Q: What does optB88-vdW give for Zr2Pt3S2Se8 [P-3m1, no. 164]?
A: The calculated electronic band gap is 0.00 eV.

Task: estimate the GW (G₀W₀@PBEsol) result for Sn4S2SeTe [Pm, no. 6].
Answer: calculated minimum vertical band gap 1.028 eV

Task: estimate the DFT-PBEsol result for TaNbC [P3m1] (+3% biaxial strain in the (11-20) plane, other dimensions held) (remark: doubtful).
Answer: average v_F 2.660 10⁵ m/s

Q: What does DFT-PBEsol give for TiGe [F-43m]?
A: The cell volume per atom is 24.4 Å^3/atom.

Task: estimate the DFT-PBE result for PdIr [R-3m, no. 166] ((0001)-plane biaxial strain: +2.4%).
Answer: cell volume per atom 15.3 Å^3/atom

Q: What does rigid-ion Morse (force field) give for GeSi3O8 [C2]?
A: The cell volume per atom is 14.5 Å^3/atom.

Q: What does DFT-r2SCAN give for alpha-potassium tetrahydridoborate [F-43m, no. 216] (uniaxial strain ∥ [110]: -2%)?
A: The calculated electronic band gap is 6.49 eV.

Task: estimate the PET-OMat-S+D3(BJ) (machine-learned potential) result for ZrGeTe [P4/nmm, no. 129].
Answer: cell volume per atom 21.0 Å^3/atom
Measurements on it find a volume of 21.42 Å³/atom (diffraction).

Task: estimate the rSCAN result for Hf2Mo2CN [Cmmm, no. 65] (remark: doubtful: it includes the strain energy of another functional's geometry).
Answer: heat of formation -0.75 eV/atom

Task: estimate the DFT-PBEsol result for Ni6Sn2BiSb [Pmm2].
Answer: electronic density of states near the Fermi level (within about 0.2 eV) 0.520 states/eV per atom

Q: What does DFT-PBEsol give for Ni2InAs [Pmn21, no. 31]?
A: The electronic DOS g(E_F) is 0.374 states/eV per atom.

Task: estimate the DFT-r2SCAN result for NaLi2Sb [Fm-3m].
Answer: lattice parameter along the a axis 6.818 Å, D_calc 3.324 g/cm^3 and average nearest-neighbor distance ⟨d_NN⟩ 2.952 Å

Q: What does MACE-MPA-0 (machine-learned potential) give for Zr2TiN [P63/mmc] (remark: without LO-TO splitting)?
A: The highest optical phonon frequency at Γ is 441 cm⁻¹.

Task: estimate the PBE+D3(BJ) result for WMo2S6 [P3m1, no. 156] (uniaxial strain ∥ [11-20]: +2%, transverse dimensions constant).
Answer: directionally averaged hole effective mass (harmonic mean) 0.650 m_e, energy difference ΔE with respect to the unstrained lattice 4.678 meV/atom and tension-positive uniaxial stress 4.460 GPa

Q: What does rVV10 give for cubic PbHfO3 [Pm-3m]?
A: The cell volume per atom is 14.4 Å^3/atom.
Measurements on PbHfO3 (Pbam) find a volume of 13.97 Å³/atom (diffraction).

Q: What does DFT-PBEsol give for FeCS3 [R-3c, no. 167]?
A: The cell volume per atom is 13.0 Å^3/atom.